InP(110) surface, d_slab = 4.2 Å; HSE06@PBE; calculated lowest direct bandgap 2.513 eV; vs expt.: bulk InP (zincblende, F-43m): band gap 1.42 eV (0 K)
In4AsP3 (space group Cm); optB86b-vdW (remark: doubtful: it includes the strain energy of another functional's geometry); formation energy -0.18 eV per atom
Si₂C(100) surface (space group Imm2, orthorhombic), d_slab = 4.8 Å; PET-MAD-S 1.6 (machine-learned potential); surface energy γ 1.94 J/m^2
NbTa₃C₄ (space group Pm3̄m, cubic); DFT (PBEsol); calculated electronic band gap 0.00 eV
AlV₂C MAX phase (space group P6₃/mmc, hexagonal), P dopant on a C site (P(C)), substituted fraction x = 1/8; DFT (PBEsol) (remark: doubtful); substitution energy 1.97 eV
PtNa₂H₆(110) surface (space group Fm3̄m, cubic), d_slab = 10.2 Å; DFT (PBEsol); calculated electronic band gap 3.51 eV
half-Heusler FeTiSb(110) surface, d_slab = 10.4 Å; BLYP (remark: doubtful: it includes the strain energy of another functional's geometry); surface energy γ 1.18 J/m^2
AuCoFe₂(110) surface (space group Pmmm, orthorhombic), d_slab = 4.3 Å; DFT (PBEsol); average distance from each atom to its closest neighbor 2.399 Å; distance between the top and bottom atomic planes of the slab 2.645 Å; shortest nearest-neighbor distance 2.316 Å
rutile SnO₂(110) surface (space group P4₂/mnm, tetragonal), d_slab = 13.5 Å; DFT-LDA; ionization potential 7.77 eV; vs expt.: SnO2 (rutile, P42/mnm): ionisation energy 8.5 eV
Cd₂SrPAs (space group P4mm, tetragonal); DFT (PBEsol); unit-cell edge length a 4.369 Å; unit cell dimension c 7.082 Å
1T-CrTe₂ (space group P3̄m1, trigonal), isolated sheet, 2 layers thick; PW91; D(E) averaged from about 0.2 eV below to about 0.2 eV above EF 0.551 states/eV per atom; spin polarization near the Fermi level 45.34 %; maximum site-projected spin moment 3.191 μB
double perovskite TaAlSr₂O₆; DFT (PBEsol); calculated electronic band gap 3.54 eV
IrRuO₄ (space group Cmmm, orthorhombic); SevenNet-0 (machine-learned potential); formation energy -0.92 eV per atom
AlGaN₂(112̄0) surface (space group P3m1, trigonal), d_slab = 4.8 Å; r2SCAN meta-GGA; ionization potential 5.60 eV
K2As2SnS6 (space group P-3); DFT-LDA; unit-cell edge length a 6.598 Å; unit cell dimension c 7.050 Å; crystallographic density Dx 3.368 g cm⁻³; average distance from each atom to its closest neighbor 2.449 Å; average nearest-neighbor distance around As (CN = 3) 2.273 Å; vs expt.: a = 6.717, c = 7.204 Å (single crystal, single-crystal X-ray diffraction); K2As2SnS6 (phase not stated): density 3.18 g/cm³ (calculated from X-ray cell)
KCsTeCl₆ (space group F4̄3m, cubic); DFT (PBEsol); electron band mass 0.67 m0